{"compound": "monoclinic (CNCl)₃(CCl₄)", "space_group": "Pm", "method": "r2SCAN+D4", "energy of formation [eV per atom]": 0.12}
{"compound": "monoclinic Na₁₁Bi₄", "space_group": "Pm", "method": "DFT-r2SCAN", "energy of formation [eV per atom]": -0.45}
{"compound": "Heusler YPd2Pb", "space_group": "Fm-3m", "method": "DFT-r2SCAN", "energy of formation [eV per atom]": -0.74}
{"compound": "monoclinic Zn₃VSiN₅", "space_group": "P2₁", "method": "DFT-r2SCAN", "energy of formation [eV per atom]": -0.73}
{"compound": "tetragonal AcTeI", "space_group": "P4/nmm", "method": "r2SCAN+rVV10", "energy of formation [eV per atom]": -1.78}
{"compound": "monoclinic iron(II) hydroxychloride", "space_group": "Pm", "method": "r2SCAN+rVV10", "energy of formation [eV per atom]": -1.16}
{"compound": "MnP-type PdSn", "system": "non-spin-polarized", "method": "DFT-r2SCAN", "energy of formation [eV per atom]": -0.51}
{"compound": "EuVO4", "space_group": "I41/amd", "method": "r2SCAN+rVV10", "energy of formation [eV per atom]": -3.03}
{"compound": "tetragonal SrPbI", "space_group": "P4/nmm", "method": "DFT-r2SCAN", "energy of formation [eV per atom]": -1.18}
{"compound": "α-eucryptite (LiAlSiO₄)", "experiment": "LiAlSiO4 (phase not stated): formation enthalpy = -2124.2 kJ/mol (298 K)", "method": "DFT-r2SCAN", "energy of formation [eV per atom]": -3.04}
{"compound": "delta-titanium dihydride", "space_group": "Fm3̄m", "experiment": "formation enthalpy = -144.4 kJ/mol (powder, experimental value quoted from a compilation)", "method": "DFT-r2SCAN", "energy of formation [eV per atom]": -0.54}
{"compound": "trigonal LiSr₂F₄", "space_group": "P3̄m1", "method": "DFT-r2SCAN", "energy of formation [eV per atom]": -3.59}